As measured, C20H14F4N4O2 (P-1) has a volume of 9.51 Å³/atom (291 K, diffraction). r2SCAN+rVV10 predicts that C$_{20}$H$_{14}$F$_4$N$_4$O$_2$ (space group P$\bar{1}$, triclinic) has a volume of 9.2 Å³ per atom.
DFT-r2SCAN gives Ti$_2$Ir$_3$Al (space group Cmmm, orthorhombic) a minimum iridium–aluminum bond distance d$_{min}$ of 2.63 Å and a minimum titanium–iridium bond distance d$_{min}$ of 2.64 Å.
Measurements on SmH2 (Fm-3m) find a density of 6.52 g/cm³. DFT-r2SCAN gives SmH$_2$ (space group Fm$\bar{3}$m, cubic) an elastic shear modulus of 50.2 GPa, an E of 125 GPa, a Poisson's ratio of 0.24, a density of 6.53 g cm⁻³, an inverse volume compressibility of 80.0 GPa and a Ranganathan–Ostoja-Starzewski anisotropy index of 0.61.
DFT-r2SCAN predicts that Sr$_2$RhAg$_2$ (space group C2/m, monoclinic) has a Sr-4d N(E$_F$) per eV per Sr atom of 0.37, a Rh-4d N(E$_F$) per eV per Rh atom of 0.50 and an Ag-4d N(E$_F$) per eV per Ag atom of 0.044.
DFT-r2SCAN predicts that Ba$_2$MgSbO$_6$ (space group Fm$\bar{3}$m, cubic) has a mean Bader charge on barium atoms of 1.59 e, a mean Bader charge on magnesium atoms of 1.77 e, a mean Bader charge on antimony atoms of 3.04 e and a mean Bader charge on oxygen atoms of -1.33 e.
r2SCAN+rVV10 gives LaSnOTe$_2$ (space group P4/nmm, tetragonal) an unscreened Drude ħω_p of 3.67 eV, a lowest principal unscreened plasma frequency of 0.17 eV, a lowest plasmon excitation energy of 14.36 eV, a solar-weighted absorptance of an optically thick sample of 62 %, a luminous transmittance of a 10 nm thick film of 42 % and a width of the hyperbolic frequency range of 0.65 eV.
DFT-r2SCAN gives CaGaSn (space group P3m1, trigonal) a minimum gallium–tin bond distance d$_{min}$ of 2.67 Å and a minimum calcium–gallium bond distance d$_{min}$ of 3.12 Å.
r2SCAN+rVV10 gives Mo(O$_2$)F$_5$ (space group Immm, orthorhombic) a shortest O–O bond length of 1.21 Å and a minimum molybdenum–fluorine bond distance d$_{min}$ of 1.84 Å.
DFT-r2SCAN predicts that AuZn$_3$Ga (space group P2$_1$, monoclinic) has a N(E$_F$) including spin-orbit coupling of 0.26 per eV per atom.
DFT-r2SCAN predicts that ScZr$_4$N (space group C2/c, monoclinic) has a C$_{44}$ of 71.6 GPa, a C$_{55}$ of 57.0 GPa, a C$_{66}$ of 52.8 GPa, a C$_{15}$ of -1.8 GPa, a C$_{25}$ of 3.9 GPa and a C$_{35}$ of -6.6 GPa.
DFT-r2SCAN gives pyrite-type CoTe$_2$ a minimum cobalt–tellurium bond distance d$_{min}$ of 2.63 Å.
DFT-r2SCAN predicts that Cs$_2$Rb$_3$NpO$_6$ (space group C2/m, monoclinic) has a hull distance of 13 meV/atom, a crystal binding energy relative to isolated atoms of 4.23 eV per atom, a density of 5.34 g cm⁻³ and a heat of formation with spin-orbit effects included of -2.182 eV per atom.
r2SCAN shifted to the HSE06 gap gives Na4AgAuAs2 (space group C2/m) a refractive index in the long-wavelength limit of 3.27, an optical permittivity ε$_{opt}$ of 10.7, a real part of the complex refractive index at 589 nm of 3.13, a long-wavelength birefringence of 1.131, a Δn(589 nm) of 1.975 and a direct absorption edge (α = 1 μm⁻¹) of 1.31 eV.
r2SCAN+rVV10 predicts that Na$_2$Cu$_2$Te$_3$ (space group C2/m, monoclinic) has a density of states at the Fermi level of 0.36 per eV per atom.
DFT-r2SCAN predicts that ZrNbFe$_2$ (space group Fm$\bar{3}$m, cubic) has an unscreened Drude ħω_p of 3.94 eV, a lowest plasmon excitation energy of 11.74 eV, a solar-weighted absorptance of an optically thick sample of 39 %, a luminous transmittance of a 10 nm thick film of 15 % and an average interband ε₂ between 800 and 2500 nm of 41.
DFT-r2SCAN gives Ta$_2$IrB$_2$ (space group Immm, orthorhombic) an unscreened Drude ħω_p of 4.56 eV, a lowest principal unscreened plasma frequency of 3.88 eV, a solar-weighted absorptance of an optically thick sample of 41 %, a luminous transmittance of a 10 nm thick film of 20 %, a width of the hyperbolic frequency range of 0.00 eV and an average interband ε₂ between 800 and 2500 nm of 42.
DFT-r2SCAN predicts that ZnIn (space group P63/mmc) has a C$_{11}$ of 73.0 GPa, a C$_{12}$ of 55.9 GPa, a C$_{13}$ of 30.7 GPa, a C$_{33}$ of 118 GPa and a C$_{44}$ of 33.6 GPa.
r2SCAN+rVV10 predicts that Ba$_2$RuPtP (space group P4/nmm, tetragonal) has a 400–700 nm absorption cross section per volume of a sphere in water in the small-particle limit of 13 μm²/μm³ and a 700–1350 nm absorption cross section per volume of a sphere in water in the small-particle limit of 9.3 μm²/μm³.
r2SCAN+rVV10 gives NaSrBr$_2$Cl (space group Cmcm, orthorhombic) a principal EFG component V$_{zz}$ at the Cl site of -1.63 ×10²¹ V/m², an EFG asymmetry parameter η at the Cl site of 1, a Cl quadrupolar coupling magnitude of 3.21 MHz and a highest ν$_{NQR}$(Cl) of 1.85 MHz.
DFT-r2SCAN gives AgCrP$_2$S$_6$ (space group P2/c, monoclinic) an average chromium spin moment with its induced spin polarisation included of 2.9 Bohr magnetons.
DFT-r2SCAN gives Ca5Zn2In (space group I4/mcm) a formation energy of -0.32 eV per atom.
DFT-r2SCAN predicts that Ti$_5$TaFe$_4$ (space group P4/mmm, tetragonal) has an occupation n_3d per Ti atom of 2.9, a band center ε_3d − E$_F$ of occupied Ti states of -2.29 eV, an occupation n_5d per Ta atom of 4.2, a band center ε_5d − E$_F$ of occupied Ta states of -1.90 eV, an occupation n_3d per Fe atom of 7.0 and a band center ε_3d − E$_F$ of occupied Fe states of -2.06 eV.
r2SCAN+U+rVV10 gives Na3Tl3NiBr8 (space group R-3m) an absolute value of the spin moment μ$_S$ at the Ni site (SOC included) of 1.67 Bohr magnetons.
r2SCAN+rVV10 predicts that BiSn2S4 (space group R-3m) has an occupation n_6s per Bi atom of 2.0, a band center ε_6s − E$_F$ of occupied Bi states of -10.75 eV, an occupation n_6p per Bi atom of 2.3, an occupation n_5s per Sn atom of 1.7, a band center ε_5s − E$_F$ of occupied Sn states of -5.94 eV and an occupation n_5p per Sn atom of 1.8.